Simulation summary

* Sr2MgWO6 (P21/c): r2SCAN meta-GGA V/N 12.4 Å^3/atom
* HfSeS (R3m): r2SCAN meta-GGA formation enthalpy -1.68 eV per atom
* monoclinic molybdenum trioxide (MoO3) (P2_1/c, monoclinic): r2SCAN+rVV10 total magnetic moment per atom 0.00 μB/atom
* rhombohedral FePdC2N2 (R-3m, rhombohedral): r2SCAN meta-GGA crystallographic density D_x 5.09 g/cm3, cohesive energy per atom 5.29 eV per atom, Fermi-level density of states 0.328 per eV per atom
* TaH2 (Fm-3m): r2SCAN meta-GGA crystallographic density D_x 13.24 g/cm3, cohesive energy per atom 4.32 eV per atom, Fermi-level density of states 0.34 per eV per atom
* rhombohedral Cr2Sr3O8 (R-3m, rhombohedral): DFT (PBE) crystallographic density D_x 4.43 g/cm3, signed distance to the hull of all other phases (positive above) -28 meV atom⁻¹, cohesive energy per atom 5.43 eV per atom, Fermi-level density of states 0.76 per eV per atom
* tetragonal BiAcBa2O6 (I4/m, tetragonal): r2SCAN meta-GGA theoretical E_g 2.53 eV
* hexagonal CdCsAs (P-6m2, hexagonal): r2SCAN meta-GGA crystallographic density D_x 5.04 g/cm3, signed distance to the hull of all other phases (positive above) 22 meV atom⁻¹, cohesive energy per atom 2.07 eV per atom
* rhombohedral BiNaSe2 (R-3m, rhombohedral): HSE06 with spin-orbit coupling minimum direct gap minus fundamental gap from HSE06 with spin-orbit coupling 0.07 eV, HSE06 band gap reduction due to spin-orbit coupling 0.63 eV
* orthorhombic Al9Y3Li2 (Immm, orthorhombic): DFT (PBE) crystallographic density D_x 3.22 g/cm3, signed distance to the hull of all other phases (positive above) 36 meV atom⁻¹, cohesive energy per atom 3.71 eV per atom, Fermi-level density of states 0.45 per eV per atom
* cubic AlLa3 (Fm-3m, cubic): DFT (PBE) formation enthalpy -0.03 eV per atom
* rhombohedral CrKF6 (R-3, rhombohedral): r2SCAN+U fit to orders width of the magnon spectrum from mapping the energies of magnetic orders onto a spin model 2 meV, Weiss constant from a fit to ordered spin states 2 K, spin-wave stiffness constant from a fit to the energies of magnetic configurations 4 meV Å²
* Cs2Ca3SnSb4 (P42/mcm): DFT (PBE) V/N 43.2 Å^3/atom
* tetragonal Cd4Rh2Li7Ge3 (P-4m2, tetragonal): r2SCAN meta-GGA V/N 15.6 Å^3/atom
* Cs6In2Pb3Sn4 (P1): r2SCAN meta-GGA total magnetic moment per atom 0.00 μB/atom
* M-type lutetium tantalate (C2/c, monoclinic): r2SCAN meta-GGA theoretical E_g 4.62 eV
* orthorhombic In2NiLa (Cmcm, orthorhombic): r2SCAN meta-GGA incompressibility 72 GPa
* Ba(OH)2·H2O (Pmc21): r2SCAN meta-GGA incompressibility 41 GPa
* orthorhombic Pd2MnF6 (Pbcn, orthorhombic): r2SCAN+U total magnetic moment per atom 0.00 μB/atom
* NaC4N3 (P-1): r2SCAN meta-GGA total (electronic + ionic) dielectric constant 3.9
* monoclinic wolframite-type copper tungstate (P2/c, monoclinic): DFT (PBEsol) theoretical smallest valence-to-conduction band separation at the same k-point 0.53 eV
* orthorhombic VAgK2Se4 (Fddd, orthorhombic): r2SCAN+rVV10 total magnetic moment per atom 0.00 μB/atom
* orthorhombic lithium cuprate (Li2CuO2) (Immm, orthorhombic): HSE06 hybrid DFT V/N 9.7 Å^3/atom; vs measured: volume = 9.80 Å³/atom (diffraction)
* ThMn (P21/m): r2SCAN meta-GGA V/N 24.6 Å^3/atom
* InZrS2 (P63/mmc): r2SCAN meta-GGA crystallographic density D_x 4.73 g/cm3, cohesive energy per atom 4.79 eV per atom, Fermi-level density of states 0.52 per eV per atom
* monoclinic TaCuCs2Se4 (C2, monoclinic): r2SCAN+rVV10 formation enthalpy -1.16 eV per atom
* monoclinic MoB2O6 (P2, monoclinic): r2SCAN meta-GGA V/N 12.6 Å^3/atom
* CoFeF6 (P21): r2SCAN+U theoretical E_g 2.26 eV
* PbHfF6 (R-3): r2SCAN meta-GGA crystallographic density D_x 7.58 g/cm3, signed distance to the hull of all other phases (positive above) 71 meV atom⁻¹, cohesive energy per atom 5.28 eV per atom
* rhombohedral Rb3SbAs6 (R3m, rhombohedral): r2SCAN meta-GGA V/N 39.2 Å^3/atom
* IrTcI4Cl2 (C2/m): r2SCAN+rVV10 crystallographic density D_x 5.83 g/cm3, cohesive energy per atom 3.20 eV per atom
* trigonal NaK5P2 (P3m1, trigonal): G₀W₀@r2SCAN lowest direct QP gap from one-shot GW starting from r2SCAN 1.15 eV, r2SCAN-based G0W0 direct–fundamental gap difference 0.04 eV